Calculated properties

[DFT (r2SCAN)] Ga2O3 (space group R-3) (remark: without LO-TO splitting): highest-frequency Γ mode without LO–TO splitting = 691 cm^-1; vs experiment: Ga2O3 (monoclinic beta, C2/m): highest zone-centre phonon 766.7 cm⁻¹ (single crystal, 300 K, Raman scattering)
[hybrid DFT (HSE06)] Ruddlesden-Popper Ba2SnO4, +1% uniaxial strain along [001], other dimensions held: computed energy gap = 4.4 eV
[hybrid DFT (HSE06)] YCo2SiSb (space group I4mm, #107) (remark: doubtful): V/N = 18 Å³/atom
[DFT (r2SCAN)] ordered Ga0.25Al0.75P0.5As0.5 (space group Pmm2, #25): length of lattice vector a = 3.941 Å, b-axis lattice constant = 3.941 Å, cell length c = 11.12 Å, crystal density = 3.484 g/cc, mean nearest-neighbour distance = 2.404 Å, distance from aluminum to the closest atom in its first coordination shell = 2.380 Å
[DFT-PBEsol] HfPt2B2 (space group I4/mmm): wavenumber of the lowest-lying optical phonon at the Brillouin zone centre (negative if imaginary) = 34.87 cm^-1
[hybrid DFT (HSE06)] Ag3AuTeSe (space group R3), +1.6% biaxial strain in the (0001) plane, other dimensions held (remark: without LO-TO splitting): highest-frequency Γ mode without LO–TO splitting = 203 cm^-1
[DFT-PBEsol] BaRuCoAs2 (space group I-4m2): compression modulus = 87 GPa
[BEEF-vdW] GaO (space group I4/mmm, #139): computed energy gap = 1.2 eV